Si3CGe2 (space group Cm), Va_Si (q = 0) defect (site 2 of 3), 36-atom supercell by HSE06 hybrid DFT → average DOS within approximately ±0.4 eV of the Fermi level 0.064 states/eV per atom
3C-SiC, Fe_Si defect, substituted fraction x = 1/27 by MACE-MPA-0 (machine-learned potential) → substitution energy 2.83 eV
BaAuIn2Si (space group I4mm), (100) surface, 9.2 Å film by DFT (PBEsol) → average DOS within approximately ±0.2 eV of the Fermi level 0.672 states/eV per atom
Zr2BN(001) surface (space group Cmcm), 4.8 Å thin film by PET-OMat-S (machine-learned potential) → E_surf 2.35 J/m^2
Co2Ni(001) surface (space group I41/amd), 15.5 Å thin film by DFT (PBEsol) → average DOS within approximately ±0.2 eV of the Fermi level 1.101 states/eV per atom, maximum site-projected spin moment 1.900 Bohr magnetons
Hf2Pd9Sn (space group P4/mmm), Au_Pd defect (site 1 of 4), substituted fraction x = 1/18 by AM05 (remark: doubtful: it includes the strain energy of another functional's geometry) → substitution energy 0.80 eV
Sr2FeTaO6 (space group Fm-3m), N_O defect, substituted fraction x = 1/24 by PBEsol+DMFT (remark: not the ground state) → largest screened d-shell local moment in the paramagnetic phase 4.678 Bohr magnetons, maximum instantaneous local moment of a d shell 4.708 Bohr magnetons
Ta4GaC3 (space group P63/mmc), Si_Ga defect, 25% Si-doped by BEEF-vdW → average DOS within approximately ±0.4 eV of the Fermi level 0.325 states/eV per atom
LiTiSi2O6 (space group C2/c) by r2SCAN meta-GGA → E_f -2.97 eV per atom
Lu2O3(0001) surface (space group R-3c), 7.4 Å thin film by MACE-MPA-0 (machine-learned potential) → E_surf 1.51 J/m^2
ordered Mg2Si0.25Sn0.75(111) surface (space group Pm-3m), 3.8 Å thin film by HISS → electron affinity χ 2.92 eV
TiCu8(100) surface (space group I4/mmm), 7.7 Å thin film by r2SCAN meta-GGA → average DOS within approximately ±0.2 eV of the Fermi level 0.578 states/eV per atom
HfTi2SiO8(100) surface (space group Cmm2), 9.6 Å thin film by GW (G₀W₀@PBE) → theoretical band gap Eg 3.48 eV
TiIr2 (space group C2/m), Fe_Ir defect (next to 7 Ir and 5 Ti), substituted fraction x = 1/24 by DFT (PBEsol) → substitution energy 0.87 eV
B5P2As2Sb (space group R3m), Bi_As defect (site 2 of 2), substituted fraction x = 1/6 by AM05 (remark: doubtful: it includes the strain energy of another functional's geometry) → substitution energy 2.31 eV
Sr3Al3Ge2SbO14 (space group P321), Na_Sr defect, substituted fraction x = 1/6 by HSE06 hybrid DFT (remark: doubtful: it includes the strain energy of another functional's geometry) → substitution energy 6.32 eV
Li2ZnSi (space group P63/mmc) by DFT (PBEsol) → atomic volume 15.3 Å^3/atom; vs measured: Li2ZnSi (P-3m1): volume = 16.06 Å³/atom (diffraction)
Zr3Fe (space group Cmcm), (100) surface, 6.5 Å film by r²SCAN+rVV10 (remark: doubtful: it includes the strain energy of another functional's geometry) → E_surf 2.05 J/m^2
Ni3Sn2Sb(110) surface (space group Cmcm), 11.8 Å thin film by BEEF-vdW (remark: doubtful: it includes the strain energy of another functional's geometry) → E_surf 1.14 J/m^2
Ti3Ta4SiC4 (space group P3m1) by HSE06 hybrid DFT → average DOS within approximately ±0.4 eV of the Fermi level 0.379 states/eV per atom
Sc5Rh2Au (space group Fmmm) by r²SCAN+SOC → average DOS within approximately ±0.4 eV of the Fermi level 0.836 states/eV per atom
CaC2N2S2 (space group C2/c), Y_Ca defect, 12.5% Y-doped by BEEF-vdW (remark: doubtful: the cell isn't fully relaxed) → theoretical maximum gap around the Fermi energy 3.082 eV, theoretical E_gap (HOMO-LUMO) 0.245 eV
H2HgNCl (space group Pmma), 2D sheet, 2-layer-thick film by HSE06+D3 → theoretical band gap Eg 2.57 eV
WPt4 (space group I4/m) by r2SCAN meta-GGA → E_f -0.28 eV per atom
Fe6Co4PtNi (space group P4mm), Al_Co defect (site 3 of 4), 25% Al-doped by DFT (PBEsol) → average DOS within approximately ±0.4 eV of the Fermi level 0.870 states/eV per atom, spin polarization P close to the Fermi level -52.61 %, net spin magnetic moment per cell 21 Bohr magnetons, maximum site-projected spin moment 2.835 Bohr magnetons
ZrHf3TaCo (space group Imm2) by SevenNet-0 (machine-learned potential) → Debye temperature derived from elastic moduli 119.6 K
InGeTe3 (space group P-31m), 2D sheet, 4-layer-thick film by HSE06+D3(BJ) → electron affinity χ 4.44 eV
U4ReOsAl6(10-10) surface (space group P-3m1), 4.5 Å thin film by DFT (PBEsol) → mean NN distance 2.582 Å, extent of the slab's atomic coordinates along the surface normal 2.929 Å, minimum interatomic distance 2.467 Å
La2CoPtGe4(010) surface (space group Amm2), 8.6 Å thin film by SevenNet-0 (machine-learned potential) → E_surf 0.86 J/m^2
ordered Hf0.5Zr0.5Ga(110) surface (space group I41md), 6.8 Å thin film by HSE06 hybrid DFT → E_vac − EF 4.50 eV
wurtzite InN (space group P63mc), Rh_In defect, substituted fraction x = 1/18 by PET-OMat-S (machine-learned potential) → substitution energy 3.07 eV
W (space group Im-3m), Cd substituting for W, 1 in 32 by MACE-MPA-0 (machine-learned potential) → substitution energy 2.38 eV